DFT results

When zinc-blende BAs is calculated with r²SCAN+D3, the atomic volume is 13.5 Å^3/atom. In experiments on it, the volume is 13.63 Å³/atom (diffraction). We ran r²SCAN+D3 on ScAu2 (space group I4/mmm) and found that its atomic volume is 18.0 Å^3/atom. We ran rVV10 on zinc-blende AlAs and found that its atomic volume is 23.8 Å^3/atom. When it is measured, the volume is 22.67 Å³/atom (diffraction). We ran LDA on Pb4V2O4(Se2O5)(SeO3)4 (space group Fdd2) and found that its atomic volume is 14.0 Å^3/atom. When it is measured, the volume is 15.07 Å³/atom (296 K, diffraction). We ran LDA on chalcopyrite ZnSnP2 (space group I-42d) and found that its atomic volume is 21.7 Å^3/atom. When HgSb4S8 (space group C2/c) is calculated with r²SCANh, the atomic volume is 25.9 Å^3/atom. Measurements on it find a volume of 24.06 Å³/atom (diffraction). When rock-salt LaTe (space group Fm-3m) is calculated with optB86b-vdW, the atomic volume is 33.4 Å^3/atom. Experimentally, LaTe (Fm-3m) has a volume of 33.32 Å³/atom (diffraction). We ran GGA-PBEsol on hexagonal close-packed Mg and found that its atomic volume is 22.5 Å^3/atom. Experiment gives it a volume of 23.24 Å³/atom (diffraction). We ran BEEF-vdW on cubic Laves phase LuAl2 and found that its atomic volume is 19.3 Å^3/atom. When ErSi (space group Cmcm) is calculated with PBE0, the atomic volume is 20.7 Å^3/atom. Experiment gives it a volume of 20.52 Å³/atom (diffraction). We ran vdW-DF-cx on α-ZrSi and found that its atomic volume is 17.4 Å^3/atom. When it is measured, the volume is 17.41 Å³/atom (diffraction). We ran MS2 on PtHg2 (space group P4/mmm) and found that its atomic volume is 21.7 Å^3/atom. As measured, it has a volume of 21.33 Å³/atom (diffraction).